compound; symmetry; system; functional; remark; result; experiment
Ti2PbBaO6; I4mm; -; revTPSS; doubtful; electron effective mass 0.65 m_0; -
wurtzite AlN; P63mc; +2.4% biaxial strain in the (11-20) plane; PBE+D3; without LO-TO splitting; maximum zone-center phonon frequency (no LO-TO splitting) 689 cm⁻¹; AlN (F-43m): highest zone-centre phonon = 646 cm⁻¹ (film, infrared spectroscopic ellipsometry)
Zr2ScKO6; Amm2; -; DFT (PBE); -; "theoretical density 4.172 g/cm^3; mean distance to the closest neighbouring atom 2.100 Å; unit cell dimension a 8.265 Å; unit-cell parameter b 5.750 Å; unit cell dimension c 6.071 Å; mean bond length between the Zr site and its 6 nearest neighbours 2.114 Å"; -
WTaS4; P-3m1; +2.4% biaxial strain parallel to (0001), zero out-of-plane strain; PBE+D3(BJ); -; "mean distance to the closest neighbouring atom 2.454 Å; minimum distance from S to its nearest neighbors 2.441 Å; longest S–X distance (X = first-shell neighbor) 2.471 Å"; -
TiSiC2; R3m; -; DFT (PBE); without LO-TO splitting; maximum zone-center phonon frequency (no LO-TO splitting) 739 cm⁻¹; -
hcp palladium; -; initially HCP; SCAN; -; atomic volume 14.9 Å³ per atom; Pd (Fm-3m): volume = 14.75 Å³/atom (diffraction)
W4K3O12; Im-3m; -; DFT (PBE); -; atomic volume 12.8 Å³ per atom; -
Pb2BaC2O6F2; R-3m; -; rev-vdW-DF2; -; "unit cell dimension a 5.199 Å; unit cell dimension c 23.23 Å; theoretical density 6.502 g/cm^3; mean distance to the closest neighbouring atom 1.711 Å; minimum distance from C to its nearest neighbors 1.299 Å; longest C–X distance (X = first-shell neighbor) 1.299 Å"; a = 5.186, c = 23.488 Å (293 K, diffraction)
alpha-CsSnI3; Pm-3m; +2% uniaxial strain along [001]; mBJ; -; computed minimum direct energy gap 0.708 eV; -
CoRhLu2C2; Pmmm; (100) plane strained biaxially by -1.5%; DFT (PBEsol); -; "unit cell dimension a 3.575 Å; unit-cell parameter b 3.715 Å; unit cell dimension c 6.339 Å; theoretical density 10.57 g/cm^3; mean distance to the closest neighbouring atom 2.018 Å; minimum distance from Lu to its nearest neighbors 2.409 Å"; -
TiSiN2O; P21; (001) plane strained biaxially by +4.5%; r2SCAN meta-GGA; -; atomic volume 14.7 Å³ per atom; -
Cd4SeTe3; Pmm2; -; PET-OMat-S+D3(BJ) (machine-learned potential); -; atomic volume 33.1 Å³ per atom; -
chalcopyrite AgAlS2; I-42d; -; MACE-MPA-0 (machine-learned potential); -; atomic volume 21.8 Å³ per atom; volume = 20.80 Å³/atom (diffraction)
cubic CaVO3; Pm-3m; at 3 GPa; DFT-LDA; -; "density of states within about 0.2 eV of the Fermi energy 0.279 states/eV per atom; spin polarization around the Fermi energy 8.74 %"; -
HZO; Pban; -; DFT (PBE); -; electron effective mass 0.88 m_0; -
SnVSe4; P-3m1; (0001) plane strained biaxially by -3.6%; DFT-LDA; -; "spin polarization around the Fermi energy 14.74 %; max. atomic spin moment ms 0.815 Bohr magnetons"; -
MnAuNiIn; P-43m; -; DFT (PBE); -; computed energy gap 0.00 eV; -
Sn2SSe3; P3m1; external pressure of 1.5 GPa; PBE+D3(BJ); -; volume strain εV -4.175 %; -
rutile-type ZrO2; P42/mnm; -1.2% biaxial strain in the (100) plane; DFT (PBE); without LO-TO splitting; maximum zone-center phonon frequency (no LO-TO splitting) 756 cm⁻¹; unstrained ZrO2 (monoclinic, P21/c): highest zone-centre phonon = 757 cm⁻¹ (highest Raman-active mode, Raman spectroscopy)
niobium phosphide; I41md; (100) plane strained biaxially by +1.5%; DFT (PBE); -; lowest zone-center optical phonon frequency (negative if imaginary) 175.5 cm⁻¹; -
AlB2N3; Imm2; applied [010]–[001] shear of +2.25%; DFT (PBE); -; static dielectric constant ε0 9.0; -
TaBiCa2O6; I4/m; -; DFT (PBE); -; computed minimum direct energy gap 2.415 eV; -
HgFe2F6; P42/mnm; -; r2SCAN meta-GGA; -; max. atomic spin moment ms 3.750 Bohr magnetons; -
rhombohedral antimony selenide; -; -; DFT-LDA; -; bulk modulus K 53 GPa; Sb2Se3 (Pnma): bulk modulus = 30 GPa (powder, pressure-volume equation of state)